Formula	Space group	Case	Method	Volume per atom [Å^3/atom]	measured
Pt₃YP	I4mm, no. 107	-	r2SCAN+SOC	17.3	-
V6IrGe	Pm-3	-	SCAN	13.2	-
Cu₅Au₃	Cmmm, no. 65	at 9 GPa	BEEF-vdW	13.9	-
Ga₂Mg₃O₆	R3m, no. 160	-2.4% biaxial strain in the (0001) plane	MACE-MPA-0 (machine-learned potential)	11.2	-
AuIr₂Ta	Immm, no. 71	-	GAM	15.9	-
Y3Au2	Cmmm	-	PET-OMAD-S (machine-learned potential)	25.5	Y3Au2 (P4/mbm): volume = 25.38 Å³/atom (293 K, diffraction)
α-Bi₂SeO₅	-	+4.5% biaxial strain in the (001) plane	rVV10	17.5	unstrained Bi2SeO5 (Aem2): volume = 15.91 Å³/atom (293 K, diffraction)
AlB2N3	Cm	at 8 GPa	rev-vdW-DF2	8.3	-